rhombohedral FeAlO₃ (space group R32), at 6 GPa
functional: r2SCAN
largest local magnetic moment (spin contribution): 3.763 μB

hexagonal LaPrCl₆ (space group P6̄), +2.4% biaxial strain in the (0001) plane, other dimensions held
functional: HSE06
largest local magnetic moment (spin contribution): 1.906 μB

monoclinic LiFeGe₂O₆ (space group C2/c)
functional: PBE+U
largest local magnetic moment (spin contribution): 4.320 μB
expt.: LiFeGe2O6 (P21/c): ordered moment 4.48 μB (for Fe, at 1.5 K, by neutron diffraction)

LaFeZn (space group Pm)
functional: PBE
largest local magnetic moment (spin contribution): 2.160 μB

VCrCl₆, isolated sheet, +1% uniaxial strain in its plane, at right angles to a shortest lattice vector
functional: HSE06
largest local magnetic moment (spin contribution): 2.955 μB

rhombohedral Fe₅Co₄Ni (space group R3̄m), +2.25% biaxial strain in the (0001) plane, other dimensions held
functional: PBEsol
largest local magnetic moment (spin contribution): 2.748 μB
average in-plane stress (σ_xx + σ_yy)/2 (tensile > 0): 10.40 GPa

monoclinic CaCo₃Ge₄O₁₂ (space group C2)
functional: r2SCAN
largest local magnetic moment (spin contribution): 2.720 μB

triclinic potassium manganese phosphate (space group P1̄)
functional: PBE+U
largest local magnetic moment (spin contribution): 4.620 μB

orthorhombic CsMgCrF₆ (space group Imma)
functional: r2SCAN
largest local magnetic moment (spin contribution): 2.870 μB

orthorhombic MnNiF₄ (space group Cmmm)
functional: LAK
remark: not the ground state
largest local magnetic moment (spin contribution): 4.626 μB

rhombohedral TiBiFe₂O₆ (space group R3), -0.8% uniaxial strain along [0001]
functional: PBE+U
largest local magnetic moment (spin contribution): 4.043 μB

trigonal NaCdFeF₆ (space group P321)
functional: PBE+U
largest local magnetic moment (spin contribution): 4.430 μB

hedenbergite (CaFeSi₂O₆), -2.25% uniaxial strain along [001]
functional: PBEsol
largest local magnetic moment (spin contribution): 3.584 μB
strain energy: 3.111 meV per atom
uniaxial stress (+ tensile, − compressive): -3.812 GPa

Cr₂IBr₅, isolated sheet
functional: HSEsol
largest local magnetic moment (spin contribution): 3.106 μB

tetragonal Rb₂NaFeF₅ (space group P4/mbm)
functional: r2SCAN
largest local magnetic moment (spin contribution): 3.700 μB

tetragonal Ca₂PbMnO₆ (space group I4/m)
functional: PBEsol
largest local magnetic moment (spin contribution): 2.692 μB